{"compound": "H2LiPSe2", "space_group": "No. 12", "method": "HSE06 hybrid DFT", "theoretical bandgap energy [eV]": 2.51}
{"compound": "Ba3MgTa2O9", "space_group": "P-3m1", "method": "r2SCAN meta-GGA", "shear modulus G [GPa]": 90, "modulus of elasticity [GPa]": 225}
{"compound": "Mo3Ta4W2", "space_group": "No. 139", "system": "(1 1 2)-oriented surface", "method": "r2SCAN meta-GGA", "γ_surf [J m⁻²]": 3.19}
{"compound": "O16PtZr7", "space_group": "No. 1", "method": "r2SCAN meta-GGA", "maximum local moment m_max [μ_B]": 0.69, "magnetization [T]": 0.09}
{"compound": "Sc5SiTe5", "space_group": "No. 8", "method": "r2SCAN meta-GGA", "shear modulus G [GPa]": 37, "modulus of elasticity [GPa]": 90}
{"compound": "As32Be15CaSi16", "space_group": "No. 82", "method": "r²SCANh", "average volume per atom [Å3/atom]": 19.3}
{"compound": "Ag16In15AsSe16S16", "space_group": "C2", "system": "(201) surface", "method": "r2SCAN meta-GGA", "γ_surf [J m⁻²]": 0.37}
{"compound": "Se5V", "space_group": "No. 2", "method": "r²SCAN+rVV10", "maximum local moment m_max [μ_B]": 1.41, "magnetization [T]": 0.00, "magnitude of the spin polarisation of the Fermi-level density of states [%]": 0.00}
{"compound": "Mg13Pt2", "space_group": "No. 2", "system": "compare: mixture", "method": "DFT (PBEsol)", "GGA-PBEsol atomic volume [Å3/atom]": 21.06, "E_f (PBEsol) [eV/atom]": -0.260}
{"compound": "Ba2Hf7O16", "space_group": "No. 148", "method": "r2SCAN meta-GGA", "average volume per atom [Å3/atom]": 12.9}
{"compound": "BaHg", "space_group": "No. 221", "system": "(2 2 1)-oriented surface", "method": "r2SCAN meta-GGA", "γ_surf [J m⁻²]": 0.51}
{"compound": "Br6Cs3Cu2", "space_group": "No. 139", "method": "r2SCAN meta-GGA", "formation energy from the elements [eV/atom]": -1.30}
{"compound": "AgCd2GaSe4", "space_group": "No. 121", "method": "r2SCAN meta-GGA", "clamped-ion permittivity ε_∞ computed with the r2SCAN functional": 7.06}
{"compound": "BaSn3S4", "space_group": "Pm", "system": "(111) surface", "method": "r2SCAN meta-GGA", "γ_surf [J m⁻²]": 0.31}
{"compound": "Bi3Cl4O4Sm", "space_group": "No. 99", "system": "(1 1 3)-oriented surface", "method": "r2SCAN meta-GGA", "γ_surf [J m⁻²]": 0.53}
{"compound": "Ba7ScW8O32", "space_group": "P1", "method": "DFT (PBEsol)", "maximum local moment m_max [μ_B]": 0.14}
{"compound": "GeMgS4Zn", "space_group": "No. 82", "method": "HSE06 hybrid DFT", "theoretical minimum vertical gap between the valence and conduction bands [eV]": 3.22, "theoretical band gap with SOC [eV]": 3.18}
{"compound": "ordered Hg0.5Cd0.5Se0.5S0.5", "space_group": "No. 160", "system": "O_i", "method": "r²SCAN, against HSE06's band edges", "donor ionization energy ΔE_D from the conduction band edge [eV]": 0.28, "ionization energy of the deepest defect level, measured from the nearer band edge [eV]": 0.28}
{"compound": "AlZr5", "space_group": "No. 65", "method": "r2SCAN meta-GGA", "volumetric mass density [g/cm³]": 6.12, "E_hull (compound itself excluded from the hull) [meV per atom]": 37, "atomization energy per atom [eV/atom]": 5.51, "density of states at the Fermi level [per eV per atom]": 1.12}
{"compound": "pyrochlore Nd2O7Ru2", "system": "(2 1 0)-oriented surface", "method": "r2SCAN meta-GGA", "γ_surf [J m⁻²]": 1.55}
{"compound": "CaHfIr2", "space_group": "No. 225", "method": "r2SCAN meta-GGA", "average volume per atom [Å3/atom]": 17.8}
{"compound": "Cu2GeO3", "space_group": "No. 9", "system": "Ga_Ge", "method": "r²SCAN, against HSE06's band edges", "acceptor level position above E_v [eV]": 0.20, "ionization energy of the deepest defect level, measured from the nearer band edge [eV]": 0.20}
{"compound": "Mg3Zn12SnSe16", "space_group": "Cm", "system": "no spin", "method": "r²SCANh", "theoretical bandgap energy [eV]": 1.29}
{"compound": "As4Hf3Ni4", "space_group": "No. 71", "method": "r²SCAN+rVV10", "volumetric mass density [g/cm³]": 10.95, "E_hull (compound itself excluded from the hull) [meV per atom]": 72, "atomization energy per atom [eV/atom]": 5.47, "density of states at the Fermi level [per eV per atom]": 0.39}
{"compound": "HfO4W", "space_group": "No. 65", "method": "r2SCAN meta-GGA", "average volume per atom [Å3/atom]": 12.0}
{"compound": "AgW2SbO8", "space_group": "C2/m", "method": "r²SCAN+rVV10", "volumetric mass density [g/cm³]": 7.59, "E_hull (compound itself excluded from the hull) [meV per atom]": 69, "atomization energy per atom [eV/atom]": 5.67}
{"compound": "clinosafflorite (As2Co)", "method": "r²SCAN+rVV10", "average volume per atom [Å3/atom]": 15.2, "expt.": "volume 15.42 Å³/atom (diffraction)"}
{"compound": "K3NbS4", "space_group": "No. 62", "method": "r²SCAN+rVV10", "self-trapped hole level depth [eV]": 0.78, "self-trapped hole (STH) binding energy [eV]": 0.168}
{"compound": "orthorhombic CeO3Sr", "method": "r2SCAN meta-GGA", "shear modulus G [GPa]": 54, "modulus of elasticity [GPa]": 142}
{"compound": "As2In2Sr", "space_group": "No. 194", "system": "(10-10)-oriented surface", "method": "r²SCAN+rVV10", "γ_surf [J m⁻²]": 0.77}
{"compound": "double perovskite NiO6Sr2Te", "space_group": "No. 12", "method": "HSE06 hybrid DFT", "maximum local moment m_max [μ_B]": 1.73, "magnetization [T]": 0.00, "FM stabilisation energy against the most favourable competing order [meV per magnetic atom]": -17}
{"compound": "chalcopyrite AgGaSe2", "space_group": "I-42d", "method": "HSEsol", "theoretical minimum vertical gap between the valence and conduction bands [eV]": 1.35, "volumetric mass density [g/cm³]": 5.77, "E_hull (compound itself excluded from the hull) [meV per atom]": -60, "expt.": "band gap 1.7 eV (optical absorption edge), density 5.84 g/cm³ (chalcopyrite, X-ray)"}